Task: estimate the DFT (PBE) result for the neutral point defect $\mathrm{V_{Sn}}$ (site 1 of 2) in Sn$_{2}$GeSiO$_{8}$ [P2] (48 atoms per supercell).
Answer: net spin magnetization integrated over the cell 4 μ_B and largest local magnetic moment (spin contribution) 0.548 μ_B

Q: What does vdW-DF-cx give for MgCdZn$_{2}$S$_{4}$ (magnesium cadmium zinc sulfide) [R3m] (remark: doubtful: it includes the strain energy of another functional's geometry)?
A: The ΔE$_{f}$ is -0.99 eV atom⁻¹.

Task: estimate the PBE+D3(BJ) result for a nanosheet of ε-gallium telluride [P$\bar{6}$m2] (2 ML).
Answer: theoretical direct band gap 1.299 eV
Experiment gives GaTe (P63/mmc) a smallest direct gap of 1.45 eV (film, optical transmission).

Q: What does HSE06 hybrid DFT give for a nanosheet of indium monotelluride (InTe)?
A: The electron affinity (EA) is 3.79 eV.

Task: estimate the rVV10 result for a nanosheet of HfSSe [P3m1] (1-layer slab).
Answer: IP 5.82 eV

Q: What does PET-MAD-S 1.6 (machine-learned potential) give for the neutral point defect $\mathrm{B_{i}}$ in LaB$_{2}$C$_{2}$ [C2/m] (30-site supercell, all Δμ = 0 relative to the elemental phases)?
A: The E$_{form}$ is 1.44 eV.

Q: What does revPBE give for a (0001) slab of corundum-type indium oxide [R$\bar{3}$c] (9.8 Å slab)?
A: The theoretical direct band gap is 1.352 eV.
When bulk In2O3 (cubic, Ia-3) is measured, the band gap is 2.8 eV (direct).

Task: estimate the DFT (PBEsol) result for the (10-10) surface of delta-AuSn [P63/mmc] (3.8 Å film).
Answer: work function φ 4.39 eV

Task: estimate the r2SCAN meta-GGA result for cesium cobalt trichloride (CsCoCl$_{3}$) [P6$_{3}$/mmc].
Answer: net magnetic moment μ 0.60 μ_B/atom

Task: estimate the r2SCAN meta-GGA result for the (11-20) surface of In2AlNP2 [P3m1] (5.8 Å film).
Answer: theoretical energy band gap 0.91 eV

Q: What does HSE06@PBE give for the (110) surface of zinc-blende GaAs [F-43m] (6.1 Å film)?
A: The IP is 5.38 eV.
Experiment gives it an ionisation energy of 5.47 eV ((110) face, 300 K, photoelectric threshold).

Q: What does HSE06@PBE give for a (010) slab of AlB$_{2}$N$_{3}$ [Cm] (5.3 Å slab)?
A: The IP is 6.11 eV.

Q: What does AM05 give for intermetallic NaLi$_{5}$ZnGa$_{2}$ [Cm]?
A: The theoretical energy band gap is 0.00 eV.

Q: What does HSE06@PBE give for a nanosheet of ZrSn$_{2}$S$_{6}$ (zirconium tin sulfide) [C2/m] (1-layer slab)?
A: The theoretical direct band gap is 2.430 eV.

Task: estimate the DFT (PBEsol) result for a (11$\bar{2}$0) slab of CdHgTe$_{2}$ (cadmium mercury telluride) [P3m1] (6.9 Å slab).
Answer: electron affinity (EA) 3.88 eV

Task: estimate the DFT-LDA result for SiGe [R-3m] (remark: doubtful: it includes the strain energy of another functional's geometry).
Answer: ΔE$_{f}$ 0.02 eV atom⁻¹

Q: What does WC give for the point defect $\mathrm{Sb_{Se}}$ (site 3 of 5) in a sheet of Sn$_{3}$SSe$_{5}$ (1/15 substitution) (remark: doubtful)?
A: The work function φ is 5.25 eV.

Q: What does r2SCAN+D3(BJ) give for the neutral point defect $\mathrm{W_{Mo}}$ (next to 6 S) in MoWS$_{3}$Se [P3m1] (36-site supercell, all Δμ = 0 relative to the elemental phases)?
A: The E$_{form}$ is 0.20 eV.

Q: What does DFT (PBEsol) give for a (11$\bar{2}$0) slab of TiTaC (titanium tantalum carbide) [P3m1] (9.2 Å slab)?
A: The ⟨d$_{NN}$⟩ is 2.079 angstrom, the height difference between the highest and lowest nuclei in the film is 7.535 angstrom and the minimum interatomic distance is 2.021 angstrom.

Q: What does optB86b-vdW give for a nanosheet of 2H-tantalum disulfide (3 ML)?
A: The density of states N(E) averaged over approximately E$_{F}$ ± 0.2 eV is 0.744 states/eV per atom.

Q: What does HSE06 hybrid DFT give for a (11$\bar{2}$0) slab of Cu$_{2}$GaAlO$_{4}$ (copper gallium aluminum oxide) [P$\bar{3}$m1] (7.4 Å slab)?
A: The theoretical direct band gap is 2.297 eV.

Q: What does PET-OMAD-S (machine-learned potential) give for a (100) slab of intermetallic CuZnAl$_{4}$ [I422] (9.1 Å slab)?
A: The surface formation energy is 1.14 J/m².

Q: What does MACE-MPA-0 (machine-learned potential) give for AlAg3 [Pm-3m]?
A: The V/N is 17.2 A^3/atom.

Q: What does r2SCAN meta-GGA give for a (11$\bar{2}$0) slab of ZrSiC$_{2}$ [R3m] (9.9 Å slab)?
A: The surface formation energy is 1.26 J/m².